Computed values

1. VS2 (P63mc): BEEF-vdW density of states within about 0.2 eV of the Fermi level 0.795 states/eV per atom
2. BiZn4As2 (P1): DFT (PBEsol) density 7.318 g/cm³, mean distance to the nearest neighbour 2.506 Å, lattice constant a 5.995 Å, lattice constant b 6.061 Å, lattice constant c 7.833 Å, mean distance from the Zn site to its first shell of neighbours 2.600 Å
3. demicheleite-(Br) (BiSBr) (Pnma): HSE06@PBE calculated smallest direct gap 2.819 eV; vs expt.: BiSBr (Pnma): smallest direct gap = 2.03 eV (film, photothermal deflection spectroscopy)
4. CuCo (P-3m1): DFT (r2SCAN) formation energy 0.2 eV/atom
5. MnCsFrF5 (Pmmm), on the lattice of FrRbMnF5: hybrid DFT (HSE06) mean distance to the nearest neighbour 2.204 Å, mean distance from the Cs site to its 10 nearest neighbours 3.048 Å
6. C3H6N8 (P-1), at 2 GPa: r²SCAN+D3(BJ) (remark: doubtful) mean electron effective mass 4.23 m_e
7. InPd3 (Pm-3m), +1.2% biaxial strain in the (110) plane: PBEsol+DMFT largest lasting moment of a d shell in the paramagnet 0.034 μB, largest instantaneous moment of a d shell 0.674 μB, mass enhancement of the quasiparticles 1.056
8. NaBaHfNbO6 (F-43m): HSE06@PBE calculated band gap 4.3 eV
9. SnSeO (P31): DFT-LDA volume 23 Å³/atom
10. GaNiCoTa (P-42m): DFT (PBEsol) density of states within about 0.4 eV of the Fermi level 0.720 states/eV per atom, spin polarisation near the Fermi level -9.00 %, highest zone-centre vibration of the computed cell 239.0 cm⁻¹, largest spin moment on one atom 0.870 μB, energy relative to the F-43m order -11.69 meV/atom
11. InCdLiSe3 (Cm), +3% biaxial strain in the (010) plane: PBEsol+D3(BJ) (remark: doubtful) hole mass (harmonic mean over directions) 0.407 m_e
12. In2PdRh (P4/mmm), P4/mmm order with 33% unlike pairs: MACE-MPA-0 (machine-learned potential) volume 17 Å³/atom
13. CaNa2Se2 (P-3m1), on the lattice of CaAg2Se2: DFT (PBEsol) hole mass (harmonic mean over directions) 1.057 m_e
14. ilmenite-type lithium niobate, +5.4% shear strain between [1-100] and [0001]: HSE06+BSE binding energy of the lowest direct exciton 0.976 eV, energy of the lowest bright exciton 4.615 eV, refractive index at 589 nm with excitons 2.200; vs expt.: unstrained LiNbO3 (R3c): refractive index = 2.2 (at 1550 nm)
15. CoMgK2H6 (P-3m1), at 7.5 GPa: GAM calculated band gap 0.0 eV
16. FeMn3Ti4 (P4/mmm), +3% biaxial strain in the (100) plane: DFT (PBEsol) density of states within about 0.2 eV of the Fermi level 0.977 states/eV per atom, energy relative to the unstrained cell 25.87 meV/atom, mean in-plane stress, positive in tension 10.82 GPa
17. Ru4W (I4/m): MACE-MPA-0 (machine-learned potential) (remark: without LO-TO splitting) highest zone-center phonon frequency 156 cm-1
18. ordered Mg0.2Zn0.8S0.8Te0.2 (Imm2): DFT-LDA mean electron effective mass 0.15 m_e
19. Hf5Os4Co (P4/mmm), +1.5% biaxial strain in the (001) plane: SevenNet-l3i5 (machine-learned potential) volume 17 Å³/atom
20. Al3MgBa (I-4m2): SevenNet-0 (machine-learned potential) shear modulus (Hill average) 11.76 GPa, Young's modulus (Hill average) 31.79 GPa, elastic constant C11 51.66 GPa, elastic constant C12 18.98 GPa, elastic constant C13 32.82 GPa, elastic constant C33 53.54 GPa
21. rock-salt gallium telluride (Fm-3m): rSCAN calculated band gap 0.0 eV; vs expt.: GaTe (monoclinic layered, C2/m): band gap = 1.66 eV (photoluminescence)
22. Al3Si5N9O (Pbcm): DFT (PBEsol) volume 10 Å³/atom
23. C6H5FN2 (P-1), at 4 GPa: HSE06+D3 (remark: doubtful) hole mass (harmonic mean over directions) 3.769 m_e
24. Pd5Ni4 (Immm), no spin: DFT (r2SCAN) density of states within about 0.4 eV of the Fermi level 2.002 states/eV per atom, energy relative to the ferromagnetic start 223.3 meV per Ni atom
25. InLa6Se8 (Fm-3m): DFT (r2SCAN) volume 30 Å³/atom
26. In4GeTe3 (I4/mmm): MS-PBEl (remark: doubtful: it includes the strain energy of another functional's geometry) formation energy -0.1 eV/atom
27. MnS2 (manganese disulfide) (P63mc), -3.6% biaxial strain in the (0001) plane: rev-vdW-DF2 density of states within about 0.2 eV of the Fermi level 0.478 states/eV per atom, spin polarisation near the Fermi level -18.66 %, largest spin moment on one atom 2.546 μB, magnetocrystalline anisotropy (positive for an easy axis) -0.063 meV/atom, magnetocrystalline anisotropy per volume (positive for an easy axis) -0.594 MJ/m³, orbital moment of the most magnetic element -0.001 μB; vs expt.: unstrained MnS2 (Pa-3): ordered moment = 5 μB (for Mn, 4.2 K)
28. PtCo3Al4 (Im-3m): PBEsol+SOC net magnetic moment 0.2 μB/atom
29. C10H16N2O2 (P-1), at 1.5 GPa: r²SCAN+D3(BJ) (remark: without LO-TO splitting) highest zone-center phonon frequency 3459 cm-1
30. Pt2CoSc3 (P4/mmm), at 4 GPa: DFT (PBEsol) change in volume -2.642 %
31. TcRb2CsO4 (I-4): r²SCAN-L (remark: doubtful) hole mass (harmonic mean over directions) 5.240 m_e
32. ordered In0.5Ga0.5P (P3m1): PET-OMat-S (machine-learned potential) (remark: without LO-TO splitting) highest zone-center phonon frequency 341 cm-1; vs expt.: In0.5Ga0.5P (alloy, F-43m): highest zone-centre phonon = 372 cm⁻¹ (infrared transmission)